Calculated properties

- Li₃SrMnN₃ (R-3): r2SCAN calculated bandgap energy 1.4 eV [observed: band gap 1.11 eV (powder, diffuse reflectance)]
- Al₂(CN₂)₃ (R-3c): r2SCAN calculated bandgap energy 3.4 eV
- CdAlSbS (R3m): r2SCAN+rVV10 calculated bandgap energy 0.6 eV
- Li₂TeO₄ (P4₁22): r2SCAN calculated bandgap energy 3.3 eV
- Sr₂V₃O₉ (Cc): r2SCAN+U calculated bandgap energy 1.6 eV
- HfGeS (P4/nmm): r2SCAN calculated bandgap energy 0.0 eV
- CsGeTaS5 (P-1): r2SCAN+rVV10 calculated bandgap energy 1.2 eV [observed: CsGeTaS5 (triclinic): band gap 1.99 eV]
- brezinaite (Cr3S4) (C2/m): r2SCAN calculated bandgap energy 0.0 eV
- Ca₃P₂ (C2/m): r2SCAN+rVV10 calculated bandgap energy 2.0 eV
- Ga₄SnO₇ (Pmn2₁): r2SCAN calculated bandgap energy 3.1 eV
- Cu₂S (P4₃2₁2): r2SCAN calculated bandgap energy 0.9 eV [observed: Cu2S (chalcocite, P21/c): band gap 1.2 eV (direct)]
- TbCuB5O10 (Ibam): r2SCAN (remark: 4f levels left out) calculated bandgap energy 1.8 eV